Calculated properties

## P21/c Hf$_{0.5}$Zr$_{0.5}$O$_2$ co-doped with 12.5% Y and 6.25% Ti on the cation sublattice, charge-compensated by vacancies on 3.12% of O sites, stress-free, one quasi-random Hf13Zr13Y4Ti2O62 cell
HSE06 results
mean static permittivity (at fixed strain): 19.9
lowest principal static permittivity (at fixed strain): 15.7
middle principal static permittivity (at fixed strain): 19.6
highest principal static permittivity (at fixed strain): 24.3

## aqueous conversion of [NiCl3(OH)(H2O)]²⁻ (distorted trigonal bipyramidal, triplet) to [NiCl3(OH)]²⁻ (tetrahedral, triplet), balanced by liquid water
r2SCAN-D4/SMD//B3LYP-D4 with no outer waters results
remark: not checked against measurements; a species may have a lower form
standard Gibbs energy change at 25 °C: -11.5 kJ/mol

## amorphous SiO2 with 4.1 OH per nm², etch step (*O)2SiF(OH) + HF(g) → (*O)2SiF2 + H2O(g) (HF replacing OH), at a site where one Si atom starts bonded to F at 1.59, O at 1.59, O at 1.61, O at 1.63 Å, 1.45 nm² cell
ωB97M-V//r2SCAN+rVV10 with a CCSD(T) cluster correction results
remark: r2SCAN+rVV10 missed its lab check on barriers; one patch of a glass that a learned potential made; one site of one small amorphous model; the reference surface relaxed to a lower form; the surface is metastable, as it has a lower form
activation barrier (from the adsorbed state): 1.10 eV
transition-state energy (relative to the separated reactants): 0.65 eV
reverse barrier (from an intermediate): 1.23 eV

## fluorite CaF$_2$, O$_{\mathrm{F}}$ center, charge -1, atom: F with 4 Ca at 2.29 to 2.39 Å and 1 O at 2.83 Å, 2.8 Å from the defect
HSE06 ΔSCF on r2SCAN geometries results
remark: such values missed their lab check, which had only other elements
core-level F 1s binding-energy shift (relative to the perfect crystal): -0.75 eV

## amorphous InGaZnO_x (In/Ga/Zn molar ratio 2/1/3), Ga atom (with a share of the trapped electrons; neighbours O at 1.85, 1.93 and 1.98 Å; nearest metal Ga at 2.41 Å; 4.66 Å from the defect) at interstitial H (charge -1; as a hydroxyl; nearest metals Ga at 2.4 Å, Zn at 2.5 Å, Zn at 2.5 Å, In at 2.5 Å and Zn at 2.6 Å)
r2SCAN results
remark: a learned potential made the glass; it may ionize in a larger cell; metals trap two of the electrons, and in HSE06 such forms are almost never as stable as charge +1; includes a lasting rearrangement of the glass
gain of s electrons in the atom's sphere (relative to the same atom without the defect): 0.16

## bare (111) face of copper, Hf(NO3)4 adsorbed on a full inhibitor layer of butanethiol (bound by BuSH → C4H9S* + ½ H2; 6.1 per nm²), less one molecule per cell,, 1.48 nm² cell, gas at 10 Pa
transition-state theory on optB88-vdW//r2SCAN+rVV10 results
remark: not checked against measurements; the adsorbed precursor is ionized, so this holds only at about one per cell; with estimated vibrations
log10 of the equilibrium fractional coverage by the intact molecule, ignoring reactions (250 °C): -2.8

## aqueous-phase oxidation by H$_2$O$_2$ of the Si-H bond in silicon modeled as a Si(SiH$_3$)F$_2$-H cluster, 3 further explicit waters, etchant at 1 mol/L, multistep oxidation
ωB97M-V/C-PCM//B3LYP-D4 results
remark: this method missed its lab check; the change with temperature is unreliable; probably too high, as this functional overestimates saddles with a long O-O bond
log10 of the Eyring rate per bond in s⁻¹ (80 °C, 1 mol/L of etchant): -4.1

## adsorbed AlCl3 on bare Ru(10-10), coverage 1.09 per nm², intact
r2SCAN+rVV10 results
remark: this method missed its lab check; counts from the monomer, though the vapour can be largely dimers
adsorption energy (negative if bound): -3.64 eV

## otherwise H-terminated Ge(110), gain peak (mostly the Ge-H stretch of GeH bonded to three Ge) in the infrared difference spectrum (after less before, reacting groups only, field normal to the surface, 20 cm-1 line width) of the step GeH4(g) → GeH3* + H* (at two bonded surface atoms (bare Ge and bare Ge)), 1.4 nm² cell
r2SCAN+rVV10 results
remark: not checked against measurements; this method's intensities are noisy on Si and Ge, and weak ones by twofold or more; the product may have lower forms
infrared intensity gained (per cell, as that of one line of the same height): 21 km/mol

## AsTi [P6$_3$/mmc]
r2SCAN results
lattice constant a: 3.641 Å
lattice constant c: 12.036 Å
expt.: a = 3.64, c = 12.06 Å (powder)

## aqueous conversion of [ZnF(H2O)5]⁺ (octahedral, singlet) to [ZnF(H2O)3]⁺ (tetrahedral, singlet), balanced by liquid water
r2SCAN-D4/SMD//B3LYP-D4 with no outer waters results
remark: not checked against measurements
standard Gibbs energy change at 25 °C: 22.2 kJ/mol

## amorphous indium gallium oxide with an atomic In:Ga ratio of 1:5, O atom (bonded to 2 In and 2 Ga; 3.06 Å from the defect) at an O vacancy (charge +2; the missing O was bonded to 2 In and 2 Ga; nearest metals Ga at 2.0 Å, In at 2.4 Å, In at 3.0 Å, Ga at 3.1 Å and In at 3.3 Å)
HSE06 on r2SCAN geometries results
remark: such values missed their lab check; a learned potential made the glass; includes a lasting rearrangement of the glass
quadrupole coupling C_Q of ¹⁷O: 2.22 MHz

## additional F atom in a-WSi$_2$, in one cell, at the most stable site, with nearby atoms Si 1.64, Si 2.47, Si 2.76 Å away
r2SCAN results
remark: a most stable site has a host atom moved to another place, and a lower one may have been missed; a learned potential made the glass
vibrational frequency of F in the fixed host (lowest of three modes): 202 cm⁻¹
vibrational frequency of F in the fixed host (middle of three modes): 231 cm⁻¹
vibrational frequency of F in the fixed host (highest of three modes): 598 cm⁻¹

## amorphous In-Ga-Zn oxide (In:Ga:Zn = 2:1:2), Ga atom (bonded to 5 O at 1.90 to 1.95 Å), defect-free, quenched sample 3
HSE06 on r2SCAN geometries results
remark: such values missed their lab check; a learned potential made the glass
quadrupole coupling C_Q of ⁷¹Ga: 19.7 MHz

## gas-phase dissociative electron attachment e⁻ + B(O)Me → BO + CH3⁻
PBE0-D3(BJ)//ωB97X-D3(BJ) results
remark: not checked against measurements
thermochemical threshold energy at 0 K: 4.94 eV

## InAs (F-43m) with Sc on 6.25% of the In sites (1.1×10²¹ cm⁻³), periodic array of neutral dopants, at the undoped r2SCAN+rVV10 lattice, no spin-orbit coupling
r2SCAN results
remark: not checked against measurements
shift of the valence band edge on doping (aligned at the host's cores): -0.147 eV
spectral weight kept by the valence band edge: 89 %
share of the valence band edge on Sc: 6.1 %
shift of the conduction band edge on doping (aligned at the host's cores): 0.218 eV
spectral weight kept by the conduction band edge: 92 %
share of the conduction band edge on Sc: 1.3 %

## fluorinated monoclinic HfO2(-111), with 18.3 F per nm², one impact of a neutral 5 eV H atom, incident along the normal, aimed at a point 0.1 Å from the highest Hf atom, on a line that passes 0.54 Å from F 1.8 Å above the top and 0.10 Å from Hf at the top, slab at 0 K, depths below the host's highest atom, negative above it
r2SCAN molecular dynamics results
remark: one trajectory, not a mean
depth of the projectile (at 0.3 fs): -4.54 Å
depth of the projectile (at 2.3 fs): -3.91 Å
depth of the projectile (at 4.4 fs): -3.28 Å
depth of the projectile (at 6.6 fs): -2.66 Å
depth of the projectile (at 8.4 fs): -2.22 Å
depth of the projectile (at 9.3 fs): -2.10 Å

## wurtzite GaN co-doped with Ca (16.7% of cation sites) and Sn (16.7% of cation sites), stress-free, one quasi-random Ga32Ca8Sn8N48 cell, single domain
PBEsol results
remark: not checked against measurements; the gap is narrow, which makes responses unsure
piezoelectric constant e33: 1.09 C/m²
piezoelectric constant e31: -0.49 C/m²
piezoelectric constant e15: -0.34 C/m²
piezoelectric constant e31,f of a clamped film: -0.91 C/m²

## SiO$_2$ over Si$_3$N$_4$, Si atom (bonded to 4 N at 1.69 to 2.03 Å; 2.9 Å from the defect's centre; 5.2 Å into the amorphous Si3N4 from the interface) at an N vacancy (charge +1; 5.8 Å into the amorphous Si3N4 from the interface) in a stack
r2SCAN ΔSCF on HSE06 geometries results
remark: atoms' shifts narrowly missed their lab check; one small model of the interface; atoms move off their sites; the frozen core made Si's shifts 12% too large in test molecules
core-level Si 2p binding-energy shift (relative to the same atom without the defect): 0.58 eV

## reaction InCl$_2$(NH$_2$)(g) + e⁻ → InCl$_2$⁻(g) + NH$_2$(g)
B2GP-PLYP-D3(BJ)//ωB97X-D3(BJ) results
remark: not checked against measurements
thermochemical threshold energy at 0 K: -0.47 eV

## alpha-Al$_2$O$_3$ [R-3c], Fe$_{\mathrm{Al}}$ center, charge -1, spin 2, about C1 symmetry, nucleus: O with 3 Al at 1.80 to 1.92 Å and 1 Fe at 2.00 Å, 2.0 Å from the atom with the most spin
PBEsol on HSE06 geometries results
isotropic ¹⁷O hyperfine coupling a: -9.51 MHz
axial ¹⁷O hyperfine coupling b (A∥ = a + 2b): -2.21 MHz
quadrupole coupling eQVzz/h of ¹⁷O: 1.72 MHz
net spin on the atom (in its Voronoi cell): 0.067 electrons

## MoOCl$_4$···HCOOH precursor complex on the gas-phase protolysis pathway to MoO(HCOO)Cl$_3$ + HCl, singlet
ωB97M-V//ωB97X-D3(BJ) results
remark: not checked against measurements
enthalpy at 298 K relative to the separated reactants: -64.6 kJ/mol

## the reaction Pt(MeCp)(CH3)3(g) + SiH4(g) → PtSi(s) + cyclo[C(CH2)CHCHCHCH](g) + 3/2 C2H4(g) + 4 H2(g)
RPBE//rev-vdW-DF2 results
remark: this method missed its lab check, putting depositions too far uphill
electronic reaction energy: 0.04 eV
reaction free energy with each gas at 1 bar (200 °C): -3.11 eV
reaction free energy with each gas at 1 bar (300 °C): -3.65 eV
reaction free energy with each gas at 1 bar (400 °C): -4.20 eV

## gaseous Ge(OtBu)2
PBE0-D3(BJ) results
shortest Ge-O distance (centre to ligand): 1.765 Å
longest Ge-O distance (centre to ligand): 1.800 Å
intrinsic atomic orbital charge on the central Ge: 0.79 e
Bader charge on the central Ge: 1.27 e

## clean Pt(111) surface after uptake of 7.5 Cl atoms/nm², reaction HCl(g) → Cl(surface) + 1/2 H2(g), 0.80 nm² cell
RPBE//r2SCAN+rVV10 results
remark: r2SCAN+rVV10 missed its lab check; r2SCAN+rVV10's magnetism here may be an artefact
mean reaction energy (from zero up to this coverage): 0.17 eV

## gaseous PtOBr, name: bromooxoplatinum
binary-encounter-Bethe (BEB) theory on Hartree-Fock orbitals with an ωB97M-V threshold results
remark: not checked against measurements; its ionization threshold is unsure; Hartree-Fock's electronic state may differ from DFT's; a ground state's spin is unsure; spin-contaminated
total electron-impact ionization cross section at 12 eV: 0.433 Å²
total electron-impact ionization cross section at 15 eV: 1.62 Å²
total electron-impact ionization cross section at 20 eV: 3.89 Å²
total electron-impact ionization cross section at 30 eV: 6.98 Å²
total electron-impact ionization cross section at 50 eV: 9.51 Å²
total electron-impact ionization cross section at 70 eV: 10.1 Å²

## BP [F-43m], glide on (111) with slip vector 1/2[1-10], in the shuffle set
r2SCAN results
remark: not checked against measurements
unstable stacking fault energy (also relaxed sideways): 3550 mJ/m²
fraction of the slip at the energy's maximum (also relaxed sideways): 0.5

## Ni(iPr-amd)2 adsorbed on Al/Ni-terminated NiAl(110) precovered with 21.9 Ni per nm², 1.64 nm² cell, iPr-amd: N,N'-diisopropylacetamidinate
RPBE//rev-vdW-DF2 results
remark: the same calculation in rev-vdW-DF2 missed its lab check on clean surfaces; may include the slab's own magnetism
adsorption energy (negative if bound): -0.48 eV

## CrB-type CaSi
RPBE results
remark: not checked against measurements
Fermi surface area summed over both spins: 11.2 Å⁻²
mean Fermi velocity: 4.53 ×10⁵ m/s
density of states at the Fermi level: 0.431 states/(eV atom)

## a 4-atom Au cluster on a free monolayer of MoS2, with one top S in 16 missing, lowest form found, unreacted with the surface
r2SCAN+rVV10 results
remark: this method missed its lab check; each separated part has a vacancy of its own
binding energy per atom against isolated adatoms (positive if bound): -0.54 eV
energy to detach one atom as an isolated adatom: -0.80 eV
energy to split into adsorbed clusters of 2 and 2 atoms: -0.51 eV

## decomposition of surface-bound WH$_2$ to surface-bound WH and hydrogen adatom on W(110)
optB88-vdW//rev-vdW-DF2 results
remark: the same calculation in rev-vdW-DF2 missed its lab check
activation barrier from the adsorbed reactant: 0.59 eV

## Cu2O(100) with 5.6 bridging OH per nm² (a model of copper's native oxide), reaction O-H* + MoCp2H2 → O-MoH(C5H5)2* + H2 (MoCp2H2 = bis(cyclopentadienyl)dihydridomolybdenum), 1.43 nm² cell
r2SCAN+rVV10 results
remark: not checked against measurements
reaction energy (from the separated reactants to the separated products): -0.35 eV